First-principles data

rev-vdW-DF2 gives zircon gadolinium vanadate an elastic stiffness coefficient c33 of 293 GPa, an elastic stiffness coefficient c44 of 42.8 GPa and an elastic stiffness coefficient c66 of 13.7 GPa.

r2SCAN gives Mn5Si3-type Zr₅Si₃ a volume per atom of 19 A^3/atom. Experimentally, it has a volume of 18.71 Å³/atom (diffraction).

OFR2 predicts that gray arsenic has a bulk modulus K of 50 GPa. Measurements on it find a bulk modulus of 59 GPa.

QSGW gives Na₂ZnGe₂Se₆ in #140 (geometry optimized at the r²SCAN+rVV10 level) a calculated direct band gap of 3.52 eV.

vdW-DF-cx predicts that half-Heusler TiPtSn in #216 has a formation energy of -0.8 eV per atom.

HSEsol gives NiWO₄ (nickel(II) tungstate) in #13 an a of 4.560 Å, a lattice constant b of 5.615 Å, a length of lattice vector c of 4.861 Å and an angle between the a and c axes of 89.86 °. As measured, it has a = 4.599, c = 4.907 Å (monoclinic wolframite, diffraction, on the paper's own axes).

MS2 predicts that K₂Si₂O₅ (potassium disilicate) in #9 has an a of 16.482 Å, a lattice constant b of 11.251 Å, a length of lattice vector c of 9.964 Å and an angle between the a and c axes of 116.29 °.

revPBE+D3 gives FeSO₄ (iron(II) sulfate) in #62 (remark: D3 may have made this false; in its own antiferromagnetic order) a magnetic moment of 0.0 μB per atom.

r2SCAN+D4 gives Cs3Bi2Br9 in P-3m1 an a of 7.970 Å and a length of lattice vector c of 9.875 Å. Measurements on Cs3Bi2Br9 (P-3m1) find a = 7.967, c = 9.842 Å (layered vacancy-ordered perovskite, 300 K, powder XRD).

r2SCAN with independent particles and r2SCAN's gap, at long wavelengths predicts that LiF (lithium fluoride) (with r2SCAN cell and atomic positions) has a n of 1.41 and an optical birefringence of 0.000. Measurements on it find a refractive index of 1.39 (visible spectrum).

PBEsol gives Sm₂O₃ (samaria) in #12 a formation energy of -3.5 eV per atom. As measured, it has a formation enthalpy of -1823 kJ/mol (powder, 298.15 K, assessed combustion and solution calorimetry).

DD-r2SCANH with spin-orbit coupling gives zinc-blende beryllium selenide (with r2SCAN cell and atomic positions) a calculated direct band gap of 5.92 eV. Measurements on it find a smallest direct gap of 5.5 eV (zincblende, direct gap at zone centre).